DFT results

1. trigonal AgSbCl4 in P3m1, no. 156: PBE+D3(BJ) density 3.848 g/cm³, mean distance to the nearest neighbour 2.628 Å, lattice constant a 4.603 Å, lattice constant c 8.735 Å, mean distance from the Cl site to its 3 nearest neighbours 2.810 Å
2. orthorhombic Ba2SrTi3O9 in Cmmm, no. 65, at p = 10 GPa: r2SCAN volume 11.9 Å³ per atom
3. monoclinic Ca2WN2 in C2/m, no. 12: r2SCAN density of states within about 0.2 eV of the Fermi level 0.369 states/eV per atom
4. Ti2NiSi6 in Immm: SevenNet-l3i5 (machine-learned potential) (remark: doubtful: it relaxed to a cell whose proportions differ from the given one's by over 8%) lowest optical phonon at the zone centre (negative if imaginary) 84.40 cm⁻¹
5. hexagonal Mn3Ni3AsP2 in P-6, no. 174: PBE (remark: not the ground state) density of states within about 0.2 eV of the Fermi level 0.675 states/eV per atom, spin polarisation near the Fermi level -42.55 %, largest spin moment on one atom 2.418 μB
6. rhombohedral Ge3Si3N8 in R3, no. 146: PBEsol+D3(BJ) mean electron effective mass 0.36 electron masses
7. trigonal BiInGa2O6 in P-3m1, no. 164: SevenNet-0+D3(BJ) (machine-learned potential) elastic constant C44 79.18 GPa, Poisson's ratio (Hill average) 0.348, longitudinal speed of sound in a polycrystal 5.609 km/s, transverse speed of sound in a polycrystal 2.708 km/s, elastic Debye temperature 389.2 K
8. La2AuGe3Si3 in Amm2, at 1 GPa: PBEsol density of states within about 0.2 eV of the Fermi level 0.266 states/eV per atom
9. In2Si2O7 in C2/m, +2% biaxial strain in the (001) plane: PBEsol volume 12.3 Å³ per atom [lab value: unstrained In2Si2O7 (C2/m): volume = 11.89 Å³/atom (300 K, diffraction)]
10. tetragonal MnFeNi2 in I-4m2, no. 119, biaxial ε_∥ = +2.4%, (001) plane: r2SCAN (remark: not the ground state) density of states within about 0.2 eV of the Fermi level 0.406 states/eV per atom, mean Fermi velocity 4.781 10⁵ m/s, spin polarisation near the Fermi level -30.50 %, largest spin moment on one atom 3.548 μB
11. tetragonal Ti2CdP2 in P4mm, no. 99, at p = 10 GPa: revPBE density of states within about 0.2 eV of the Fermi level 0.865 states/eV per atom
12. BN in P-6m2, +3% biaxial strain in the (0001) plane, other dimensions held: LDA energy relative to the unstrained cell 50.68 meV/atom, mean in-plane stress, positive in tension 29.03 GPa